Calculations on the (10-14) surface of KTiO2 (R-3m) with GGA-PBE yield an electron work function of 1.9 eV.
Calculations on Rb3K5Nb8N16 (P1) with r2SCAN meta-GGA yield an average volume per atom of 19 Å3/atom.
With r²SCAN+U, we obtain for neutral Vac_O in BaCu₂MnO₆ (R3̄, rhombohedral) a vacancy-induced change in total magnetic moment of -4 μB.
Calculations on the (001) surface of Ta2Sb (P4/nmm) with r2SCAN meta-GGA yield an electron work function of 4.5 eV.
With our DFT code (PBEsol+U), we obtain for a hole in corundum In2O3 at strains of +2% and −3% an EST of 0.998 eV, a hopping barrier height of 0.435 eV and a vertical trap depth of 2.35 eV.
Calculations on LaErAl₄ (F4̄3m, cubic) with r2SCAN meta-GGA yield a ρ_calc of 5.44 g/cc, an energy relative to competing phases of 38 meV atom⁻¹ and a DOS at the Fermi level of 0.83 per eV per atom.
With r2SCAN meta-GGA, we obtain for the (100) surface of PdSbTe (P213) an electron work function of 4.7 eV.
With r2SCAN meta-GGA, we obtain for a (101̄0)-oriented Rh₇B₃ surface (P6₃mc, hexagonal) an electron work function of 4.8 eV.
Calculations on Ba₂Ru₃ZnP₄ (P4/nmm, tetragonal) with r²SCAN+rVV10 yield a ρ_calc of 6.37 g/cc, an energy relative to competing phases of 7 meV atom⁻¹, a cohesion energy of 5.05 eV/atom and a DOS at the Fermi level of 0.26 per eV per atom.
Calculations on PtBe₅ (F4̄3m, cubic) with r²SCAN+rVV10 yield an average volume per atom of 9 Å3/atom.
Calculations on Cu: the Cu(111) surface with 1 Cl, 2 O and 1 H added, structure adae8d with our DFT code (PBEsol) yield a total energy change from the initial state of -0.84 eV.
With r²SCAN with core polarisation, we obtain for the NV⁻ center in diamond (0.57% ¹³C) with Ge at both the cap and back sites under (+2, +2, −2)% strain a Fermi contact hyperfine coupling a of ¹³C at C1 of 178 MHz.
With HSE06+D3, we obtain for BiCdO2I (Amm2) a formation energy from the elements of -1.0 eV/atom.
Calculations on neutral Vac_S in Zr₂Sb₂S₇ (P3̄m1, trigonal) (S-rich growth conditions) with r²SCAN+rVV10 yield a defect formation energy of 1.1 eV.
With r2SCAN meta-GGA, we obtain for BaTh₂Cu₆ (P6/mmm, hexagonal) a ρ_calc of 8.59 g/cc, a cohesion energy of 4.26 eV/atom and a DOS at the Fermi level of 0.50 per eV per atom.
Calculations on the Rh-terminated Rh/Ni bilayer on Ru(0001) at 190 °C and an imposed strain ε = −2% with RPBE harmonic vibrations yield a stretching frequency ν(C–O) for top-site CO of 2031 1/cm.
With r2SCAN meta-GGA, we obtain for Co2ZrGe (Fm-3m) a total magnetic moment per atom of 0.5 μB/atom.
Calculations on LaTaON₂ (Fmmm, orthorhombic) with HSE06 hybrid DFT yield a theoretical Eg of 1.6 eV. Experiment gives LaTaON2 (monoclinic perovskite, C2/m) a band gap of 1.95 eV (powder, UV-vis diffuse reflectance).
With VASP (PBE-TS), we obtain for microporous SiO₂ (IZA code ATO) at 370 K under a pressure of 4 bar (binary Xe/Kr, y_Xe = 20%) a selectivity of 11.6.
With r²SCAN+rVV10, we obtain for Ti₃SnH (Pm3̄m, cubic) a theoretical Eg of 0.0 eV.
Calculations on Si: the Si(001) surface with 2 Ge, 1 Si and 2 H added, structure c4ee3c with r2SCAN meta-GGA yield a total energy change from the initial state of -0.43 eV.
Calculations on Hᵢ in YNiIn (P6̄2m, hexagonal) with BEEF-vdW yield an Eb of one added H atom of 0.64 eV, a relaxation volume of one H interstitial of 2.2 Å3 and a total magnetic moment of the cell with one extra H atom relative to the pristine cell of 0.00 μB.
With r²SCAN+rVV10, we obtain for the (001) surface of ScOI (P4/nmm) an ionisation energy I at the semilocal level of 6.08 eV and an electron affinity Eea calculated with a semilocal XC functional of 3.74 eV.
Calculations on ordered Ga₀.₉₃₇₅Al₀.₀₆₂₅O₂H (P2, monoclinic) with r2SCAN meta-GGA yield a formation energy from the elements of -1.7 eV/atom.
With r2SCAN meta-GGA, we obtain for SrMgH4 (Cmc21) a theoretical Eg (direct) of 3.74 eV.
Calculations on KSrBi₂O₆ (Pmc2₁, orthorhombic) with GGA-PBEsol yield a total magnetic moment per atom of 0.0 μB/atom.
With r²SCAN+rVV10, we obtain for RbScTe₂ (R3̄m, rhombohedral) a ρ_calc of 4.76 g/cc, an energy relative to competing phases of -58 meV atom⁻¹ and a cohesion energy of 3.99 eV/atom.
Calculations on the (110) surface of Th3Rh (Pnma) with r2SCAN meta-GGA yield a surface energy σ of 1.2 J m-2.
Calculations on a (010)-oriented U₂W₃Si₄ surface (P2₁/c, monoclinic) with r2SCAN meta-GGA yield an electron work function of 3.1 eV.
With r2SCAN meta-GGA, we obtain for ThNi₄In (F4̄3m, cubic) (remark: the magnetic order is undecided) a maximum magnetic moment on an individual atom of 0.13 μB, a net magnetization of 0.05 T, a magnitude of the spin polarization at the Fermi level of 14 % and an energetic preference for ferromagnetism over the lowest-lying alternative ordering of 1 meV per magnetic atom.
Calculations on 1.5 µm of Al3InP4, doped to 2e15 cm⁻³ with diode avalanche simulation with ionisation coefficients from HSE06-matched PBE bands and PBE phonons yield a VBD of 96.6 V.
Calculations on a (111)-oriented TbNi₄Pb surface (F4̄3m, cubic) with RPBE yield an adsorption energy of atomic carbon at the GGA-RPBE level of 1.58 eV.